DFT results

1. Ge2O6Ti (C222, #21): rigid-ion Morse (force field) cell volume per atom 17.8 Å3/atom
2. SSe2Sn4Te (C2/m, #12): PET-OMat-S (machine-learned potential) cell volume per atom 28.2 Å3/atom
3. hafnium(III) nitride (HfN) (P6_3/mmc, #194): PET-OMAD-S (machine-learned potential) cell volume per atom 11.3 Å3/atom; vs measured: HfN (Fm-3m): volume 11.53 Å³/atom (diffraction)
4. AlCoCuTi (P4mm, #99): PBEsol cell volume per atom 12.7 Å3/atom